First-principles data

Task: estimate the PBE+D3(BJ) result for Hf$_{4}$SSe$_{5}$Te$_{2}$ (#156) (at the lattice parameters of Pt$_{4}$SSe$_{5}$Te$_{2}$).
Answer: electronic density of states near the Fermi level (within about 0.4 eV) 0.251 states/eV per atom

Task: estimate the r²SCAN result for PbSnTe2 (Pmma).
Answer: maximum distance from Sn to its first-shell neighbors 3.228 Å

Task: estimate the PBEsol result for RbLiMgF4 (P4/mmm) (at 8 GPa).
Answer: calculated direct band gap 5.854 eV

Q: What does PBEsol give for InAl$_{5}$P$_{6}$ (#157)?
A: The formation energy per atom is -0.51 eV atom⁻¹.

Task: estimate the PBEsol result for FeSrO$_{2}$ (#123) (+2.4% (001) biaxial strain).
Answer: volume per atom 13.2 Å^3/atom
In experiments on unstrained FeSrO2 (P4/mmm), the volume is 13.84 Å³/atom (diffraction).

Q: What does PBEsol give for B1 YN (+0.8% (001) biaxial strain)?
A: The volume per atom is 14.4 Å^3/atom.
Experiment gives unstrained YN (Fm-3m) a volume of 14.50 Å³/atom (diffraction).

Q: What does SevenNet-0 (machine-learned potential) give for NbTi$_{2}$N$_{3}$ (#164)?
A: The lowest zone-center optical phonon frequency (negative if imaginary) is 103.7 cm⁻¹.

Task: estimate the r²SCAN result for InCu$_{2}$ScO$_{4}$ (#12) (+2% (010) biaxial strain) (remark: doubtful).
Answer: harmonic mean of the directional hole effective masses 3.880 m₀

Q: What does PBE give for Ga$_{2}$InSb$_{2}$As (#156)?
A: The electronic density of states near the Fermi level (within about 0.2 eV) is 0.074 states/eV per atom.

Task: estimate the CHGNet 0.3.0 (machine-learned potential) result for awaruite (Ni$_{3}$Fe).
Answer: volume per atom 10.9 Å^3/atom
Experiment gives it a volume of 11.14 Å³/atom (diffraction).

Q: What does TPSS give for SnHfPb$_{2}$O$_{6}$ (#25)?
A: The effective mass of electrons is 0.33 m₀.

Q: What does MACE-MPA-0 (machine-learned potential) give for TiZrSrBaO$_{6}$ (#84)?
A: The volume per atom is 13.8 Å^3/atom.

Q: What does r²SCAN give for Sn2SiGeS4Se4 (C2)?
A: The formation energy per atom is -0.46 eV atom⁻¹.

Task: estimate the PBE result for Ge2SSe (R-3m) (remark: doubtful: it includes the strain energy of another functional's geometry).
Answer: formation energy per atom -0.20 eV atom⁻¹

Q: What does PET-OMat-S (machine-learned potential) give for BiRuZr (#189) (P = 6 GPa)?
A: The volume per atom is 19.7 Å^3/atom.

Task: estimate the LDA result for Zn$_{2}$SeTe (#156) (+2% uniaxial deformation along [0001]).
Answer: volume per atom 24.8 Å^3/atom